Computed values

Within r2SCAN, Rb₃Y₂(AsO₄)₃ in C2/c, No. 15 is found to have a formation energy from the elements of -2.3 eV per atom.
MoOCl₃ in P-42₁m, No. 113 was studied in HSE06, where its largest atomic magnetic moment equals 0.37 Bohr magnetons, its spontaneous magnetization equals 0.00 T and its energy by which FM order is favored over the best competing order equals -1 meV per magnetic atom.
Tl₂Ba₂GeSe₅ in P2₁, No. 4 was studied in r2SCAN, where its formation energy from the elements equals -1.2 eV per atom.
Hf4S5 in Cm was studied in r2SCAN+rVV10, where its formation energy from the elements equals -1.8 eV per atom.
Within r2SCAN, Ta₂WC₂ (tantalum tungsten carbide) in P4/nmm, No. 129 is found to have a G of 197.7 GPa and a Young's modulus (Y) of 493 GPa.
Within HSE06+D3, LiBaMgSbTe in Pnma, No. 62 is found to have a total magnetic moment per atom of 0.0 μ_B/atom.
Within r2SCAN, GaRhF₆ (gallium rhodium fluoride) in Imma, No. 74 is found to have a theoretical density of 3.60 g cm⁻³, an energy above the lowest-energy combination of other phases of 37 meV per atom and a cohesive energy of the solid of 4.01 eV per atom.
Within r2SCAN+rVV10, Ag₂CuPO₄ in P2₁, No. 4 is found to have a theoretical density of 6.52 g cm⁻³, an energy above the lowest-energy combination of other phases of 12 meV per atom, a cohesive energy of the solid of 4.51 eV per atom and a density of states at the Fermi energy of 0.27 per eV per atom.
As₂Te₃ in R3c, No. 161 was studied in G0W0@r2SCAN (with r2SCAN's spin-orbit coupling added), where its calculated spin-orbit-corrected G0W0 minimum direct gap equals 1.65 eV and its calculated Eg,dir − Eg (G0W0+SOC) equals 0.15 eV.
NiAuSn₂Bi₄ intermetallic in P2₁/m, No. 11 was studied in r2SCAN+rVV10, where its formation energy from the elements equals -0.1 eV per atom.
Ni2FeF7 in P21/c was studied in r2SCAN+U, where its theoretical density equals 4.43 g cm⁻³ and its energy above the lowest-energy combination of other phases equals 13 meV per atom.
Within r2SCAN+rVV10, LaFeAl in P4/nmm is found to have a calculated band gap Eg of 0.0 eV.
Within r2SCAN, Sc₃VC₄ (scandium vanadium carbide) in Immm, No. 71 is found to have a theoretical density of 4.16 g cm⁻³, an energy above the lowest-energy combination of other phases of 54 meV per atom and a density of states at the Fermi energy of 0.33 per eV per atom.
Within r2SCAN, SrFe₂OS₂ in Pmmn, No. 59 is found to have a largest atomic magnetic moment of 2.93 Bohr magnetons, a spontaneous magnetization of 0.00 T and an energy by which FM order is favored over the best competing order of -78 meV per magnetic atom. Measurements on it find an ordered moment of 3.3 μB (for Fe, 10 K, neutron powder diffraction).
CuGaAlPN₄ in I-4, No. 82 was studied in r2SCAN, where its bulk modulus B0 equals 218 GPa.
GaSiO2 in P21/c was studied in r2SCAN, where its mean atomic volume equals 16 Å^3/atom.